Computed values

| Formula | Symmetry | System | expt. | Method | Remark | Result |
|---|---|---|---|---|---|---|
| NbAg | P4/mmm | - | - | MACE-MPA-0 (machine-learned potential) | - | volume 17.7 Å³/atom |
| ordered TlGaSe<sub>0.5</sub>Te<sub>1.5</sub> | Cmcm | - | - | DFT (PBEsol) | doubtful: the gap is so narrow that the bands may be inverted | hole mass (harmonic mean over directions) 0.383 m_e |
| Y2Sc5AlN8 | P4/mmm | - | - | DFT (PBEsol) | - | density 4.798 g/cm³; mean distance to the nearest neighbour 2.192 Å; lattice constant a 4.574 Å; lattice constant c 8.962 Å; mean distance from the Al site to its 6 nearest neighbours 2.213 Å |
| TiNiAl2 | I4/mmm | +4.5% uniaxial strain along [001], other dimensions held | - | BLYP | - | density of states within about 0.2 eV of the Fermi level 0.960 states/eV per atom; mean Fermi velocity 2.359 10⁵ m/s; spin polarisation near the Fermi level 17.18 %; largest spin moment on one atom 0.978 μB |
| MnCo3 | P-6m2 | - | - | MEAM (force field) | - | volume 11.3 Å³/atom |
| PbSiBiSb | R3m | - | - | rev-vdW-DF2 | - | density of states within about 0.2 eV of the Fermi level 0.354 states/eV per atom; mean Fermi velocity 9.282 10⁵ m/s |
| CsVBr3 | P63/mmc | +1.5% biaxial strain in the (10-10) plane | unstrained CsVBr3 (P63/mmc): volume 31.36 Å³/atom (diffraction) | r2SCAN meta-GGA | not the ground state | volume 33.4 Å³/atom |
| ordered Hf<sub>0.25</sub>Ti<sub>0.75</sub>Si | Pm | - | - | SevenNet-0 (machine-learned potential) | - | volume 15.6 Å³/atom |
| ordered Sn<sub>0.25</sub>Ge<sub>0.25</sub>Si<sub>0.5</sub>O<sub>2</sub> | Pmmm | +3% biaxial strain parallel to (001) | - | DFT (PBEsol) | - | longest distance from Si to its first shell of neighbours 1.921 Å; strain normal to the (001) plane -0.848 % |
| WMo2Si6 | C222 | +1.5% biaxial strain in the (010) plane | - | DFT (PBEsol) | - | longest distance from W to its first shell of neighbours 2.663 Å; strain normal to the (010) plane -0.674 % |
| ordered Ta<sub>0.5</sub>Nb<sub>0.5</sub>N | Pmm2 | - | - | RPBE | - | density of states within about 0.2 eV of the Fermi level 0.056 states/eV per atom |
| Rb<sub>2</sub>HgF<sub>4</sub> | I4/mmm | P = 1.5 GPa | - | PET-OMAD-S (machine-learned potential) | - | volume 19.7 Å³/atom |
| Co<sub>4</sub>Al<sub>3</sub>Fe | P4/mmm | +1% biaxial strain parallel to (100) | - | EAM (force field) | - | energy relative to the unstrained cell 0.868 meV/atom; mean in-plane stress, positive in tension 1.101 GPa |
| ferroelectric orthorhombic HfO<sub>2</sub> | - | - | - | r2SCAN meta-GGA | doubtful: it includes the strain energy of another functional's geometry | energy relative to the Pbca structure 12.49 meV/atom |
| IrIn<sub>2</sub> | Fddd | +1.6% biaxial strain parallel to (010) | - | SevenNet-0 (machine-learned potential) | - | energy relative to the unstrained cell 1.870 meV/atom; mean in-plane stress, positive in tension 0.953 GPa |
| ordered Sn<sub>0.5</sub>Si<sub>0.5</sub>O<sub>2</sub> | I4<sub>1</sub>/a | - | - | HSE06@PBE | - | calculated band gap 3.90 eV |
| ordered Zr<sub>0.75</sub>Ti<sub>0.25</sub>O<sub>2</sub> | Amm2 | - | - | HSE06 hybrid DFT | - | calculated smallest direct gap 4.456 eV |
| MnPtTe2 | P-3m1 | - | - | SevenNet-l3i5 (machine-learned potential) | - | formation energy -0.19 eV/atom |
| Al<sub>4</sub>WC<sub>5</sub> | R-3m | - | - | MACE-MPA-0 (machine-learned potential) | - | lowest optical phonon at the zone centre (negative if imaginary) -75.75 cm⁻¹ |
| Zn<sub>3</sub>SSe<sub>2</sub> | Immm | - | - | PET-MAD-S 1.6 (machine-learned potential) | - | formation energy -0.59 eV/atom |
| CeHf<sub>3</sub>Si<sub>4</sub> | Pm | - | - | r2SCAN meta-GGA | - | lattice constant a 5.366 Å; lattice constant b 3.806 Å; lattice constant c 7.193 Å; density 8.909 g/cm³; mean distance to the nearest neighbour 2.613 Å; β of the conventional cell 91.21 ° |
| InGaAl₄N₆ | Cm | - | - | PET-MAD-S 1.6 (machine-learned potential) | without LO-TO splitting | highest zone-center phonon frequency 807 cm-1 |
| ReNiP | Pnma | - | - | PET-OMat-S (machine-learned potential) | - | formation energy -0.26 eV/atom |
| Sn<sub>5</sub>Ge<sub>4</sub>C | R3m | - | - | GFN1-xTB (tight binding) | - | shear modulus (Hill average) 15.14 GPa; Young's modulus (Hill average) 42.27 GPa; elastic constant C11 79.82 GPa; elastic constant C12 58.50 GPa; elastic constant C13 54.01 GPa; elastic constant C33 127.1 GPa |
| BiAlPAs | R3m | - | - | HSE06 hybrid DFT | - | calculated band gap 0.00 eV |
| W<sub>2</sub>Mo | P-3m1 | -1.5% biaxial strain parallel to (0001) | - | SCAN | - | calculated band gap 0.00 eV |
| PtMg<sub>2</sub> | Fm-3m | - | - | DFT (PBEsol) | - | bulk modulus 76 GPa |
| PbSbO<sub>3</sub> | Pm-3m | - | - | DFT (PBE) | - | formation energy -1.09 eV/atom |
| MgCo2O3 | Imm2 | - | - | DFT-LDA | not the ground state | largest spin moment on one atom 2.444 μB |
| IrCo2NiAl4 | Pmm2 | - | - | SevenNet-l3i5 (machine-learned potential) | without LO-TO splitting | highest zone-center phonon frequency 356 cm-1 |
| Pb<sub>2</sub>CuWO<sub>6</sub> | I4/m | - | - | PET-MAD-S 1.6 (machine-learned potential) | - | volume 12.8 Å³/atom |
| PdNiZn<sub>2</sub> | Pmmm | - | - | PET-OMat-S (machine-learned potential) | without LO-TO splitting | highest zone-center phonon frequency 221 cm-1 |